DFT-PBE gives TaNbO5 (P1, no. 1) (remark: doubtful: it includes the strain energy of another functional's geometry) a formation energy referenced to the Cm phases of Ta2O5 and Nb2O5 of 5.272 meV/atom.
DFT-PBE predicts that Cs2NbSbW2O12 (C2/m) (remark: doubtful: it includes the strain energy of another functional's geometry) has a formation energy from the elements of -2.13 eV/atom.
DFT-PBE gives the (11-20) surface plane of Rb2PdC2 (P-3m1, no. 164) (8.0 Å thin film) an electron affinity of 1.30 eV.
HSEsol gives the (001) surface plane of alpha-cristobalite SiO2 (P41212, no. 92) (8.9 Å thin film) a computed direct gap E_g,dir of 5.318 eV. Experiment gives bulk SiO2 (P42/mnm) an optical gap of 8.75 eV (single crystal, 290 K, optical absorption threshold).
DFT (LDA) predicts that a neutral F interstitial in GaSe (P-6m2) (32-atom cell) has a computed largest E_g near the Fermi energy of 0.563 eV and a computed gap between the highest occupied and lowest unoccupied levels of 0.000 eV. In experiments on undoped GaSe (P-6m2), the band gap is 2.0 eV (300 K).
rev-vdW-DF2 predicts that the (11-20) surface plane of LaYO3 (P3m1, no. 156) (3.8 Å thin film) has an electron affinity of 1.89 eV.
DFT-PBE predicts that LiFeP (P4/nmm, no. 129) has a density of electronic states g(E) within roughly 0.4 eV on either side of the Fermi level of 0.500 states/eV per atom.
DFT-PBE predicts that the (100) surface plane of CoNiGe2 (Pmn21, no. 31) (3.4 Å thin film) has a density of electronic states g(E) within roughly 0.4 eV on either side of the Fermi level of 0.802 states/eV per atom.
r2SCAN+D3(BJ) gives BiSb2AsSeTe5 (Cm, no. 8) a mean atomic volume of 31.3 Å³ per atom.
DFT (LDA) gives Mg3Zn2O5 (C2/m, no. 12) (remark: doubtful: it includes the strain energy of another functional's geometry) a formation energy from the elements of -2.57 eV/atom.
DFT (LDA) predicts that ZrMoSe2Te2 (Pm, no. 6) (remark: doubtful: it includes the strain energy of another functional's geometry) has a formation energy from the elements of -0.67 eV/atom.
DFT-PBEsol gives the (001) surface plane of ReCoSi2 (P21, no. 4) (4.7 Å thin film) a specific surface energy of 2.79 J/m².